Simulation summary

ordered Hf₀.₄Zr₀.₆O₂ (I4/mmm), +2.25% (001) biaxial strain / PBE / strain perpendicular to the (001) plane: -0.730 %
ordered ScIn₀.₅Ga₀.₅Se₃ (R3) / PBEsol (remark: doubtful: the gap is so narrow that the bands may be inverted) / me*: 0.43 m_0
rock-salt InN (Fm-3m) / PBEsol / mean atomic volume: 13 A^3/atom [experimental value: InN (P63mc): volume = 15.39 Å³/atom (diffraction)]
La₄AgGaO₈ (C2/m) / PBE (remark: doubtful: it includes the strain energy of another functional's geometry) / ΔEf: -2.7 eV atom⁻¹
Ni2Pt2GeSi3 (Pm), at 7.5 GPa / PBE / density of states within about 0.4 eV of the Fermi energy: 0.283 states/eV per atom
β1-Cu₃Al / PBE (remark: doubtful) / incompressibility: 131 GPa
Ba2LaCu3O7 (Pmmm) / PBEsol / longest O–neighbour distance in the first coordination sphere: 1.973 Å
ordered InSe₀.₅S₀.₅ (R3m) / LDA / hole effective mass (harmonic mean over directions): 0.129 m_0
CuNiGaF₆ (P321) / PBE+U / ΔEf: -2.3 eV atom⁻¹
WTi2ReS8 (Pmm2) / r²SCAN+rVV10 / density of states within about 0.4 eV of the Fermi energy: 0.363 states/eV per atom
Ir₄Cd (R-3m), (0001)-plane biaxial strain: +1.5%, cell clamped out of plane / LAK / density of states within about 0.2 eV of the Fermi energy: 0.896 states/eV per atom
ordered PbTi₀.₅Hf₀.₅O₃ (P4/mmm) / rSCAN / hole effective mass (harmonic mean over directions): 0.463 m_0
Sr₄AsNbO₈ (C2/m) / SevenNet-l3i5 (machine-learned potential) / lowest optical phonon frequency at Γ (imaginary shown as negative): -391.6 1/cm
ordered In₀.₂₅Ga₀.₇₅Se₀.₇₅S₀.₂₅ (P3m1), uniaxial strain ∥ [1-100]: +1.5% / vdW-DF2 / mean atomic volume: 29 A^3/atom
Ge3Si (Cm) / PBEsol / mean atomic volume: 22 A^3/atom
tetragonal lead(II) titanate (P4mm) / SCAN / theoretical Eg: 2.2 eV